Calculated properties

r2SCAN meta-GGA run on Ca2LuO6Ta (Pc) finished: net spin moment = 0.00 μ_B/atom
r2SCAN+rVV10 run on ClCs2LaO12Sb4 (R-3) finished: cell volume per atom = 18.6 Å^3/atom
r2SCAN+U+rVV10 run on Mo3Ni2O11 (P-1) finished: E_form = -1.73 eV per atom
HSE06 hybrid DFT run on Ge2MgNaSe6Y (P312) finished: calculated band gap = 2.59 eV
r2SCAN meta-GGA run on AlC2Hf2Zr (P63/mmc) finished: incompressibility = 159 GPa
r2SCAN meta-GGA run on HfSiTa (I4/mmm) finished: density ρ = 12.11 g cm⁻³, energy relative to the most stable decomposition products = 41 meV atom⁻¹, energy of cohesion = 7.03 eV per atom, electronic DOS g(E_F) = 0.38 per eV per atom
RPBE run on SmRh2Ge2 (I4/mmm), (112) surface (remark: on (112), nearest to Ge and Rh) finished: E_a(CO2(g) dissociative adsorption, RPBE) = 0.46 eV, activation barrier E_a for CO2(ads) dissociation calculated with the RPBE functional = 1.12 eV, CO2 dissociation TS energy (RPBE) = 0.46 eV, RPBE energy of CO2 fragments coadsorbed on neighboring sites = -0.52 eV
r2SCAN meta-GGA run on Ba2F7Tl (P212121) finished: E_form = -3.37 eV per atom
r2SCAN meta-GGA run on monoclinic gallium sesquisulfide finished: incompressibility = 39 GPa; vs expt.: bulk modulus = 47 GPa (powder, high-pressure X-ray diffraction)
r2SCAN+rVV10 run on Ga2KNaO12Ti4 (P21/m) finished: cell volume per atom = 12.4 Å^3/atom
G0W0 with spin-orbit coupling run on S2Sc2Se (Immm) finished: calculated band gap = 2.54 eV
the study of adsorption in HSE06+D4 (starting from r2SCAN's structures) run on TaNbC2 (R-3m), (10-14) surface finished: E_ads(H) from HSE06+D4 = 0.04 eV
r2SCAN, against HSE06's band edges run on S4SiZn2 (Pnma), P dopant on a S site (P_S) finished: donor level below the CBM = 2.89 eV, dopant acceptor ionization energy E_A − E_V = 1.54 eV, distance of the deepest charge transition level from the closer band edge = 1.54 eV
r2SCAN meta-GGA run on AlAu2SiTh (P4/nmm) finished: density ρ = 11.51 g cm⁻³, energy of cohesion = 4.87 eV per atom, electronic DOS g(E_F) = 0.28 per eV per atom
MS2 run on B2Nb3 (P4/mbm), interstitial O (O_i) (remark: sensitive to the k-mesh) finished: interstitial oxygen binding energy = 1.28 eV
r2SCAN meta-GGA run on lanthanum hafnium oxide (P21), (001)-oriented surface, against: InP finished: semilocal ionization energy = 5.98 eV, electron affinity at the semilocal level = 1.15 eV
r2SCAN+rVV10 run on RbLaGeSeS3 (P21) finished: net spin moment = 0.00 μ_B/atom
r2SCAN meta-GGA run on As15BiGa16 (I-43m) finished: incompressibility = 70 GPa
HSE06 hybrid DFT run on AgSe4TlZn2 (I-42m) finished: calculated minimum vertical gap between the valence and conduction bands = 0.87 eV, calculated energy gap including spin-orbit interaction = 0.76 eV
r2SCAN+rVV10 run on Ba4Sr12LaAsS16 (P-1) finished: incompressibility = 53 GPa
a learned potential (on structures that it relaxed and DFT didn't) run on FeO10TaTi3 (Imma), ion: O, by: vacancy, directions: 1 (remark: here with no correction for the supercell's size) finished: E_m(V_O) along the lowest-barrier path (MLIP) = 0.02 eV
HSE06 hybrid DFT run on mercuric telluride (Pnma) finished: calculated band gap = 0.87 eV; vs expt.: HgTe (zincblende, F-43m): band gap = 0.0 eV (298 K, zero-gap, direct)
r2SCAN+rVV10 run on Cs2F2O11Sr3Ti4 (Fmm2) finished: E_surf for the lowest-energy termination of the most easily formed face = 0.18 J/m2
r2SCANh run on K8Ba3CdIr4O16 (C2) finished: net spin moment = 0.00 μ_B/atom
G0W0 with spin-orbit coupling run on AgHfIrS4 (Imma) finished: calculated band gap = 1.32 eV
r2SCAN meta-GGA run on CN2Re5Tc2 (P-6m2) finished: net spin moment = 0.00 μ_B/atom
r2SCAN+rVV10 run on GeH2O6Te (P1), (10-1)-oriented surface finished: γ_surf = 0.69 J/m2
r2SCAN+rVV10 run on Cu4I4IrPt5Te11 (C2/m) finished: net spin moment = 0.00 μ_B/atom
DD-RSH-CAM, as a correction to r2SCAN run on Zn3TeS2 (Cc), (010) surface finished: E_vac − E_CBM (DD-RSH-CAM) = 3.43 eV, DD-RSH-CAM ionization potential of the most stable surface = 6.44 eV
r2SCAN+U run on Ce7O24Pa2Pt2Y2 (Immm) finished: E_form = -3.50 eV per atom
r2SCAN meta-GGA run on Al3Lu3O12Ti2 (Ia-3d) finished: G = 85 GPa, E = 220 GPa
r2SCAN+rVV10 run on LaMgO6TeTl (P4/nmm), (101)-oriented surface finished: γ_surf = 1.09 J/m2